At the DFT-r2SCAN level, allabogdanite (diiron phosphide) [#62] shows a largest site-resolved magnetic moment of 2.72 μB, a magnetisation μ$_{0M}$ of 1.07 T, a Fermi-level spin polarization magnitude of 50 % and a lowest energy among non-FM spin configurations, referenced to FM of 126 meV per magnetic atom. Experimentally, Fe2P (P-62m) has an ordered moment of 0.92 μB (single crystal, for Fe, 77 K, polarized neutron diffraction at liquid-nitrogen temperature). Experimentally, Fe2P (hexagonal, P-62m) has a saturation moment per atom of 0.98 μB.